| formula | space group | theory | average volume per atom [Å³ per atom] | measured |
|---|---|---|---|---|
| YPd2BeSi | I4mm | DFT-r2SCAN | 16.1 | - |
| LiBF4 | I41/amd | r²SCAN+rVV10 | 9.3 | LiBF4 (P3121): volume 12.67 Å³/atom (200 K, diffraction) |
| La3Si2 | Cmmm | DFT-r2SCAN | 28.9 | - |
| Li5NaAs2 | R-3m | DFT-r2SCAN | 15.3 | - |
| AcAuSb2 | P4/nmm | r²SCAN+rVV10 | 27.9 | - |
| PbInBaH | P3m1 | r²SCAN+rVV10 | 27.0 | - |
| Sn3Lu2Ca3O12 | Ia-3d | DFT-r2SCAN | 14.3 | - |
| ScOCl | Pmmn | r²SCAN+D4 | 18.6 | - |
| LiSbS2 | C2/c | vdW-DF-cx | 19.9 | - |
| Cd3Mg3ScLu | Pmm2 | DFT-r2SCAN | 21.8 | - |
| Ca2CN2F2 | C2/m | DFT-HSE06 | 16.3 | - |
| CaSiO3 | Cmcm | DFT-r2SCAN | 13.2 | CaSiO3 (P-1): volume 13.36 Å³/atom (diffraction) |